CdGeN2 (R3m), at 12 GPa / PBE+D3(BJ) / calculated band gap 0.00 eV
Hf₂SnGeO₈ (Immm) / HSE / calculated band gap 3.46 eV
Hf₂ZrTiO₈ (P2), uniaxially strained by +1.6% along [001] / r²SCAN / calculated band gap 3.50 eV
HfV₃Si₄ (Pm), using the HfTi₃Si₄ cell parameters / GGA-PBEsol / calculated band gap 0.00 eV
LuGaO₃ (I4/mcm) / LAK / calculated band gap 4.46 eV
TiSi2C3 (I-4m2), -2% biaxial strain in the (001) plane / HSEsol / calculated band gap 1.49 eV
AlNbO₄ (aluminum niobate) (Pbcn), (001) in-plane biaxial strain of +1.2% / PBE0 / calculated band gap 4.95 eV
B₄N₃P (Cm) / WC / calculated band gap 1.13 eV
Ga5PAs4 (R3m), +1.5% biaxial strain in the (0001) plane / GGA-PBEsol / calculated band gap 0.41 eV [measured: unstrained GaP0.2As0.8 (alloy, F-43m): band gap = 1.65 eV (300 K, direct, electroreflectance)]
wurtzite gallium phosphide (P6₃mc), uniaxial ε_[11-20] = +2.4%, ε⊥ = 0 / PBE0@PBE / calculated band gap 2.42 eV [measured: GaP (P63mc): band gap = 2.19 eV (nanostructure, film, 10 K, photoluminescence excitation)]
In₆AlGaSe₈ (Amm2) / GGA-PBE / calculated band gap 0.51 eV
Mo3ReS5Se3 (Cm), +2.4% biaxial strain in the (100) plane, other dimensions held / GFN1-xTB (tight binding) / calculated band gap 0.00 eV
Zr2Si (I4/mcm), +1.5% biaxial strain in the (001) plane / revPBE / calculated band gap 0.00 eV [measured: unstrained Zr2Si (tetragonal, I4/mcm): band gap = 0 eV (metallic, no gap)]
dyscrasite (Ag₃Sb) (Pmm2), strained +1.5% in shear between [001] and [010] / LDA / calculated band gap 0.00 eV [measured: unstrained Ag3Sb (phase not stated): band gap = 0 eV (metallic, no gap)]
Ca₃Hf₃Cd₂C₂ (P-4m2), (001) in-plane biaxial strain of +3% / LDA / calculated band gap 0.00 eV
Mo₂Se₃Te (P3m1), uniaxially strained by -1.5% along [0001] / HSE06@PBE / calculated band gap 0.91 eV [measured: Mo2Se3Te (alloy, P63/mmc): optical gap = 1.42 eV (1 layer, photoluminescence peak)]
BaSr₂MgGe₂O₈ (P-3m1), (0001) in-plane biaxial strain of -4.5% / r2SCANh / calculated band gap 5.47 eV
hexagonal lanthanum bromide (P6₃/m) / revPBE / calculated band gap 3.04 eV [measured: optical gap = 5.4 eV (10 K, synchrotron luminescence excitation spectra)]
KH (potassium hydride) (Fm-3m) / PBE0@PBE / calculated band gap 5.23 eV
LaTe2I2, sheet, on the lattice of HfTe2I2 / GGA-PBEsol / calculated band gap 0.44 eV
MoTe2, sheet, +1.5% uniaxial strain in its plane, at right angles to a shortest lattice vector / LDA / calculated band gap 0.00 eV
Al₅P₄As (Imm2) / optB88-vdW / calculated band gap 1.54 eV
Ca₃WO₆ (tricalcium tungstate) (R-3), +2% (0001) biaxial strain, out-of-plane dimension fixed / HSE06@PBE / calculated band gap 5.12 eV [measured: unstrained Ca3WO6 (P21/c): band gap = 3.6 eV (powder, diffuse reflectance)]
ScIn2GaO6 (R3), +2% uniaxial strain along [1-100] / GGA-PBE / calculated band gap 2.39 eV
Li₂TaNbO₆ (R-3) / GGA-PBEsol / calculated band gap 2.83 eV
TaNb₅AsP₅ (Cm), (010) in-plane biaxial strain of +1.5% / optB88-vdW / calculated band gap 0.00 eV
GaAlO₃ (Cm), (001) in-plane biaxial strain of -0.8% / GGA-PBE / calculated band gap 3.07 eV [measured: GaAlO3 (alloy, R-3c): band gap = 6.45 eV (film, XPS energy-loss onset)]
Zr₃Ge₃N₈ (R3) / BLYP / calculated band gap 1.16 eV
Ga2AlB2N5 (Imm2), -2.4% biaxial strain in the (001) plane / HSE06@PBE / calculated band gap 4.02 eV
YSc₂Al₃N₆ (C2/m), (001) in-plane biaxial strain of +2% / PBE0 / calculated band gap 2.84 eV
Mg₃CdZn₄O₈ (Pm) / GGA-PBE / calculated band gap 1.24 eV
GaAl₃N₄ (P-4m2) / GGA-PBEsol / calculated band gap 3.13 eV [measured: Al0.75Ga0.25N (alloy, wurtzite, P63mc): band gap = 5.25 eV (film, 300 K, deep-UV photoluminescence)]